Computed values

With DFT (r2SCAN), we obtain for zinc sulfate (ZnSO4) (I-4) an atomic volume of 15 Å^3/atom. Measurements on ZnSO4 (Pnma) find a volume of 11.48 Å³/atom (diffraction). Calculations on half-Heusler ScNiBi (F-43m) with r²SCAN+rVV10 yield an atomic volume of 20 Å^3/atom. With DFT (r2SCAN), we obtain for Cs3IrO4 (Pnma) an atomic volume of 24 Å^3/atom. Calculations on HfNb2Mo (F-43m) with DFT (r2SCAN) yield an atomic volume of 18 Å^3/atom. Calculations on Mg3SiO4F2 (Pnma) with r²SCAN+rVV10 yield an atomic volume of 10 Å^3/atom. In the lab, it shows a volume of 10.38 Å³/atom (296 K, diffraction). With DFT (r2SCAN), we obtain for Mg3SeS2 (P-3m1) an atomic volume of 19 Å^3/atom. With DFT (r2SCAN), we obtain for Mg2RhH4 (Immm) an atomic volume of 11 Å^3/atom. Calculations on Cr23C6 (Fm-3m) with DFT (r2SCAN) yield an atomic volume of 11 Å^3/atom. Experimentally, it has a volume of 10.41 Å³/atom (diffraction). With r²SCAN+rVV10, we obtain for ZnAlSbTe (Pmm2) an atomic volume of 29 Å^3/atom. With DFT (r2SCAN), we obtain for D011 nickel trialuminide an atomic volume of 14 Å^3/atom. With DFT (r2SCAN), we obtain for NiAs-type nickel(II) telluride (P6_3/mmc) an atomic volume of 18 Å^3/atom. As measured, NiTe (P63/mmc) has a volume of 18.15 Å³/atom (diffraction). With DFT (r2SCAN), we obtain for MgTiN2 (R-3m) an atomic volume of 10 Å^3/atom.